[DFT (PBEsol)] GaAl5SbAs5 [P3m1], -4.5% biaxial strain in the (0001) plane (remark: without LO-TO splitting): top zone-centre optical mode = 390 cm-1
[DFT (r2SCAN)] hexagonal-diamond Ge, ε_biax = +2.4% in the (11-20) plane: average volume per atom = 23.7 Å3/atom; vs experimental value: unstrained Ge (Fd-3m): volume 22.63 Å³/atom (298 K, diffraction)
[r²SCAN+D3(BJ)-ATM] Cs2MgI2Cl2 [I4/mmm], under uniaxial strain of -0.75% in the [100] direction: strain energy = 0.140 meV/atom, longitudinal stress in uniaxial tension (+) or compression (−) = -0.164 GPa
[DFT (r2SCAN)] PdPtZn10 [C2/m]: unit-cell parameter a = 7.718 Å, unit-cell parameter b = 7.409 Å, unit cell dimension c = 6.151 Å, ρ_calc = 9.498 g/cc, ⟨dNN⟩ = 2.674 Å, angle between the a and c axes of the conventional cell = 108.2 °